DFT results

Within GFN1-xTB (tight binding), trigonal AlGaInP3 [P3m1, no. 156] (ε_[1-100] = -0.75%, uniaxial) is found to have a strain energy per atom of 0.362 meV atom⁻¹ and a uniaxial tensile stress (negative in compression) of -0.682 GPa. hexagonal TiLi8O6 [P6_3cm, no. 185] was studied in GGA-PBEsol, where its volume per atom equals 9.5 Å^3/atom. monoclinic Al3YB2N6 [Cm, no. 8] was studied in GGA-PBEsol, where its lattice constant a equals 12.12 Å, its b equals 2.820 Å, its unit-cell parameter c equals 7.891 Å, its density equals 3.602 g/cm^3, its mean nearest-neighbour (NN) spacing equals 1.693 Å and its conventional-cell β equals 109.6 °. orthorhombic barium nickel tetrafluoride [Cmc2_1, no. 36] (ε_[100] = +1.5%, uniaxial) was studied in LAK, where its magnetic moment per atom equals 0.33 μB/atom. Within GGA-PBEsol, monoclinic NbVO4 [Pc, no. 7] (+1.6% (001) biaxial strain, out-of-plane dimension fixed) is found to have a magnetic moment per atom of 0.33 μB/atom. monoclinic ordered Zr0.25Ti0.75O2 [P2/m, no. 10] (-2% (010) biaxial strain) was studied in GGA-PBEsol, where its volume per atom equals 10.6 Å^3/atom. Within GGA-PBEsol, rhombohedral Cr2Ti2MoN5 [R3m, no. 160] is found to have a near-Fermi-level density of states (DOS, window half-width ≈ 0.2 eV) of 0.354 states/eV per atom, a spin polarization near E_F of -22.27 % and a largest on-site spin moment of 2.314 μB. Within non-SCC DFTB (tight binding), 3C-SiC [F-43m] (+1% biaxial strain in the (001) plane) is found to have a strain energy per atom of 2.813 meV atom⁻¹ and an average in-plane normal stress (+ tensile, − compressive) of 4.178 GPa. Within r²SCAN, monoclinic TiGeSiO6 [P2, no. 3] (under uniaxial strain of -3.6% in the [001] direction, other dimensions fixed) (remark: doubtful) is found to have a strain energy per atom of 10.10 meV atom⁻¹. hexagonal Sn2InN [P6_3/mmc, no. 194] was studied in LDA+SOC (remark: doubtful), where its near-Fermi-level density of states (DOS, window half-width ≈ 0.2 eV) equals 0.381 states/eV per atom. Within GGA-PBEsol, tetragonal CoFeB2 [I-4m2, no. 119] (ε_[100] = +0.5%, uniaxial) is found to have a calculated VBM–CBM gap of 0.00 eV. Within r²SCAN, Ni3SiO5 [P4/nmm] is found to have a calculated band gap on the k-point mesh, which may exceed the true gap (0 if below 0.1 eV) of 1.86 eV. Within MACE-MPA-0 (machine-learned potential), orthorhombic Sn4NiAu3 [Pmma, no. 51] (remark: without LO-TO splitting) is found to have a maximum zone-center phonon frequency (no LO-TO splitting) of 214 1/cm. A15 AuZr3 [Pm-3n, no. 223] was studied in optB88-vdW, where its near-Fermi-level density of states (DOS, window half-width ≈ 0.2 eV) equals 1.128 states/eV per atom. SiO2 [P6222] (-2.4% biaxial strain in the (10-10) plane) was studied in PET-OMat-S (machine-learned potential), where its volume per atom equals 13.7 Å^3/atom. Measurements on unstrained SiO2 (P6222) find a volume of 13.23 Å³/atom (diffraction). Within AM05, monoclinic VTaO5 [P2_1/m, no. 11] (shear strain of +2.25% between the [100] and [010] directions) is found to have a hole effective mass (harmonic mean over directions) of 2.467 m₀. Within PBE+U, tetragonal Mn3Rb5O6 [I-42d, no. 122] is found to have a largest on-site spin moment of 4.440 μB. Within HSE, hexagonal Ga2CuAuO4 [P-6m2, no. 187] (under an applied pressure of 9 GPa) is found to have a calculated VBM–CBM gap of 1.61 eV. Within PET-OMAD-S+D3(BJ) (machine-learned potential), rhombohedral In2PBr [R3m, no. 160] is found to have a ΔH_f of -0.17 eV/atom. Within GGA-PBE, orthorhombic MnFeB2 [Amm2, no. 38] is found to have a density of 6.720 g/cm^3, a mean nearest-neighbour (NN) spacing of 1.979 Å, a lattice constant a of 2.950 Å, a b of 2.941 Å, a unit-cell parameter c of 7.544 Å and an average Mn-site bond length (7 nearest neighbors) of 2.161 Å. Within HSE06@PBE, matlockite-type SrFCl [P4/nmm, no. 129] (-1.2% (001) biaxial strain) is found to have a calculated VBM–CBM gap of 7.29 eV. cubic Al2Ba [Fd-3m, no. 227] was studied in PET-OMat-S (machine-learned potential), where its bulk modulus B_0 equals 43 GPa. monoclinic VTaH [Cm, no. 8] (-3% (001) biaxial strain, out-of-plane dimension fixed) was studied in optB88-vdW, where its near-Fermi-level density of states (DOS, window half-width ≈ 0.2 eV) equals 0.597 states/eV per atom, its ⟨v_F⟩ equals 4.562 10⁵ m/s, its strain energy per atom equals 30.28 meV atom⁻¹ and its average in-plane normal stress (+ tensile, − compressive) equals -15.06 GPa. Within PET-OMat-S (machine-learned potential), B2 MnV is found to have a shear modulus (VRH average) of 115.3 GPa, a Young's modulus (Voigt–Reuss–Hill average) of 294.7 GPa, a C11 of 441.1 GPa, a C12 of 111.8 GPa and a C44 of 90.50 GPa.